Calculated properties

When Ga2AlAsSb2 (Imm2) is calculated with PBE, the atomic volume is 27.8 A^3/atom. When LaFeSi (P4/nmm) (-4.5% uniaxial strain along [001]) is calculated with PBEsol, the softest optical mode frequency at q = 0 (negative if unstable) is 98.46 cm^-1. We ran PBEsol on an isolated sheet of BiS3Sb and found that its softest optical mode frequency at q = 0 (negative if unstable) is 49.52 cm^-1. We ran PBE on BaCu2O2 (No. 141) (-4.5% biaxial strain parallel to (100)) and found that its effective mass of electrons is 0.33 m0. We ran PBE+U on BaCrInO4 (No. 174) and found that its cell length a is 9.974 Å and its lattice parameter c is 3.282 Å. We ran HSE06@PBE on an isolated sheet of molybdenum diselenide (-1% in-plane biaxial strain) and found that its calculated smallest valence-to-conduction band gap at the same k-point is 2.024 eV. We ran PBE on an isolated sheet of indium monosulfide (+1.5% in-plane biaxial strain) and found that its calculated smallest valence-to-conduction band gap at the same k-point is 1.542 eV. When Sr3Zr2TiO9 (Cmmm) is calculated with r2SCAN+rVV10 (remark: doubtful: it includes the strain energy of another functional's geometry), the heat of formation is -3.58 eV/atom. We ran HSE06 on BrPV2 (No. 38) (pressure: 10 GPa) and found that its largest single-site spin moment (m_max) is 2.015 Bohr magnetons. When Rb2Sn2Cl3I3 (Pmmm) (at 1 GPa) is calculated with PBE, the cell length a is 5.444 Å, the lattice parameter b is 5.941 Å, the lattice parameter c is 12.43 Å, the crystal density is 3.698 g cm⁻³, the average nearest-neighbour interatomic distance is 3.082 Å and the min. Rb–1NN distance is 3.911 Å. When unstrained CuO2Sc (3-layer polytype, R-3m) is measured, the optical gap is 3.88 eV (powder, UV-vis absorption spectra). We ran PBE+U on delafossite CuO2Sc (No. 166) ([11-20], [1-100] shear strain component = +2.25%) and found that its calculated smallest valence-to-conduction band gap at the same k-point is 2.633 eV. When GaCu2Zn (P4/mmm) is calculated with PBE (remark: without LO-TO splitting), the highest phonon wavenumber at q = 0 (without LO–TO splitting) is 203 cm^-1. When AuCuO8Re2 (No. 82) is calculated with r2SCAN (remark: doubtful), the directional harmonic mean hole mass ⟨1/mh*⟩⁻¹ is 2.944 m0. We ran WC on an isolated sheet of Re2S5SeTa and found that its density of states N(E) averaged over approximately EF ± 0.2 eV is 0.397 states/eV per atom. When Mn3CoNi8 (P4/mmm) (+3.38% shear strain between [001] and [100]) is calculated with SevenNet-l3i5 (machine-learned potential), the total energy per atom referenced to zero strain is 4.375 meV/atom and the shearing stress (τ) is 3.683 GPa. We ran PBEsol on LaLuAl2O6 (I-42m) (+2.4% biaxial strain in the (100) plane, other dimensions held) and found that its directional harmonic mean hole mass ⟨1/mh*⟩⁻¹ is 0.953 m0 and its half-trace of the in-plane stress tensor (compression negative) is 11.04 GPa. We ran LDA on Mg2VO4 (Fd-3m) (+3.6% shear strain between [001] and [110]) and found that its magnetization M is 0.14 μ_B/atom. When Hf2S7Sn2Te (No. 8) (pressure: 4 GPa) is calculated with PBEsol, the atomic volume is 21.9 A^3/atom. When CrF4Li2O (No. 63) is calculated with PBE+U, the cell length a is 3.598 Å, the lattice parameter b is 10.42 Å and the lattice parameter c is 10.16 Å. We ran MACE-MPA-0+D3(BJ) (machine-learned potential) on ordered In0.5Al1.5O3 (No. 146) (remark: without LO-TO splitting) and found that its highest phonon wavenumber at q = 0 (without LO–TO splitting) is 713 cm^-1. When HfO9Pb3SnZr (No. 6) (uniaxial strain ∥ [100]: -0.5%) is calculated with revPBE, the calculated energy band gap is 2.83 eV. We ran PBE+D3(BJ) on 2H-tungsten diselenide (+2% biaxial strain parallel to (0001)) and found that its total energy per atom referenced to zero strain is 10.75 meV/atom and its half-trace of the in-plane stress tensor (compression negative) is 4.358 GPa. We ran MACE-MPA-0 (machine-learned potential) on hexagonal close-packed platinum (+1.5% biaxial strain parallel to (0001)) and found that its total energy per atom referenced to zero strain is 7.090 meV/atom and its half-trace of the in-plane stress tensor (compression negative) is 4.511 GPa. When AuLi3 (Fm-3m) is measured, the volume is 15.64 Å³/atom (diffraction). We ran PW91 on AuLi3 (No. 225) and found that its atomic volume is 15.7 A^3/atom.